α-GeSe (#62), 2D sheet, 2 layers thick / rev-vdW-DF2 / average nearest-neighbor distance 2.560 Å / thickness t measured between outermost atomic centres 8.148 Å / average interlayer distance d 5.517 Å
AsCo2P (#31) / SevenNet-l3i5 (machine-learned potential) / minimum optical phonon frequency ω_min at the Γ point (imaginary modes negative) 124.1 cm⁻¹
Mg4O8PbSn (#216) / DFT (r2SCAN) (remark: doubtful: it includes the strain energy of another functional's geometry) / mixing enthalpy with respect to Fd-3m Mg2PbO4 and Fd-3m Mg2SnO4 3.870 meV atom⁻¹
Cl3Eu2F (#224) / SevenNet-l3i5 (machine-learned potential) / heat of formation -2.67 eV per atom
GeSe6Sn2 (#162), 2D sheet, layer count 1 / PET-OMAD-S+D3(BJ) (machine-learned potential) / heat of formation -0.15 eV per atom
AsMg3P (#25), point defect As_P^{0}, supercell size: 30 atoms, reference: pure elements / PET-OMat-S (machine-learned potential) / ΔEf 0.10 eV
Si3V2W3Zr (#38) / DFT-PBEsol / mean density of states in a window of roughly ±0.4 eV centred on EF 0.590 states/eV per atom / mixing enthalpy with respect to P-62m ZrWSi and P-62m VWSi 36.22 meV atom⁻¹
Sb, (0001) thin film, ≈15 Å thick, Sb → Sn substitution at the outermost Sb sites / DFT-PBEsol / average nearest-neighbor distance 2.924 Å / thickness t measured between outermost atomic centres 12.80 Å / separation between a replacement atom and the closest atom in the rest of the thin film 2.900 Å
rock-salt SnSe (Fm-3m), (110) surface, 18.9 Å film / r²SCAN+rVV10 (remark: doubtful: it includes the strain energy of another functional's geometry) / surface energy γ 0.48 J/m^2
AsBiIn2, point defect Se_As in a sheet, 25% Se substitution / DFT (r2SCAN) / thickness t measured between outermost atomic centres 3.740 Å / ⟨d⟩ from the doped site to its 4 NNs 2.857 Å / relative variation of the area per atom 4.201 %
chalcopyrite CdSnP2 (I-42d), (110) surface, 6.3 Å film / HSE06@PBE / theoretical minimum vertical band gap 1.287 eV; vs lab value: bulk CdSnP2 (chalcopyrite, I-42d): band gap = 1.17 eV
MgTiN2 (Pnma), (001) surface, 3.6 Å film / MACE-MPA-0+D3(BJ) (machine-learned potential) / surface energy γ 1.94 J/m^2
PbSnSeTe (R3m), (11-20) surface, 6.6 Å film / DFT (LDA) / theoretical minimum vertical band gap 0.555 eV
AlCdGa3MgO8 (#160) / DFT-PBEsol / me* 0.26 m₀
AlInO3 (#8) / SevenNet-0+D3(BJ) (machine-learned potential) / arithmetic mean of the Voigt and Reuss shear moduli 54.66 GPa / E_VRH 139.3 GPa / Γ-point frequency of the computational cell's topmost phonon branch 751.3 cm⁻¹ / νH 0.275 / aggregate compressional wave velocity VP 5.603 km/s / S-wave velocity of the polycrystalline material 3.123 km/s
orthorhombic tridymite (O2Si) (#20) / Tersoff (force field) / mean atomic volume 15.7 Å^3/atom; vs lab value: volume = 15.08 Å³/atom (diffraction)